Calculated properties

Compound & Space group & System & Theory & Remark & Result & expt. \\
\hline
La4OS5 & Cm & (010) slab, 4.3 Å film & PBE & - & γ_surf 0.5 J m⁻² & - \\
N2ScY & P4/nmm & (100) slab, 6.7 Å film & PBE & - & CBM depth below vacuum 2.1 eV & - \\
Ti2N2O & Cmc21 & (010) surface, 9.1 Å film & PW91 & - & CBM depth below vacuum 2.4 eV & - \\
As3Ga5InP3 & Cm & - & PET-MAD-S 1.6+D3(BJ) (machine-learned potential) & - & G_VRH 41.81 GPa; polycrystalline Young's modulus (Hill) 104.6 GPa; isotropic Poisson ratio (VRH) 0.251; empirically estimated Vickers hardness 6.314 GPa & - \\
PtAu3Ag & P1 & - & PBEsol & - & average distance between Pt and its 12 nearest neighbours 2.849 Å & - \\
silicon & - & - & PBE & - & volume 20 Å3/atom & volume 20.02 Å³/atom (diffraction) \\
ordered In0.2Ga0.6Al0.2P0.2As0.8 & Cm & - & vdW-DF & doubtful: it includes the strain energy of another functional's geometry & formation enthalpy -0.4 eV per atom & - \\
chalcopyrite copper gallium diselenide & I-42d & (110) slab, 10.0 Å film & PBE & - & CBM depth below vacuum 4.3 eV & CuGaSe2 (I-42d): electron affinity 4 eV \\
MgZn3S2Se2 & P3m1 & Cd substituting for Zn (next to 4 Se), 1 in 12 & PBEsol & - & theoretical maximum bandgap in the neighbourhood of the Fermi energy 1.331 eV; theoretical electronic gap between occupied and empty levels 1.331 eV & - \\
aluminum niobate & P21 & (100) slab, 4.9 Å film & HSE06 & - & ionization potential (IP) 8.7 eV & - \\
AlAs3Ga2 & P3m1 & neutral missing arsenic atom (VAs) (next to 1 Al and 3 Ga), 24-atom cell & PBEsol+D3(BJ) & doubtful & net magnetic moment of the simulation cell (spin only) 0.142 Bohr magnetons; maximum local spin moment 0.016 Bohr magnetons & - \\
ordered Ga0.5Al0.5Bi & P-4m2 & - & PBEsol & - & cell parameter a 4.489 Å; length of lattice vector c 6.349 Å & - \\
ordered CdIBr0.5Cl0.5 & - & nanosheet & PBE & doubtful: the cell and its end members may not have kept one structure & E_mix (reference: Cd2I3Cl and Cd2Br3Cl sheets of the same type) -0.024 meV/atom & - \\
CSi4 & Cm & neutral missing silicon atom (VSi) (site 8 of 8), 30-atom cell, Si-rich & optB88-vdW & doubtful: it includes the strain energy of another functional's geometry & formation energy 0.3 eV & - \\
titanium nitride & - & - & TPSS & - & density of states N(E) averaged over approximately EF ± 0.4 eV 0.392 states/eV per atom & - \\
FeO3V & R3c & - & r2SCAN & - & volume 10 Å3/atom & - \\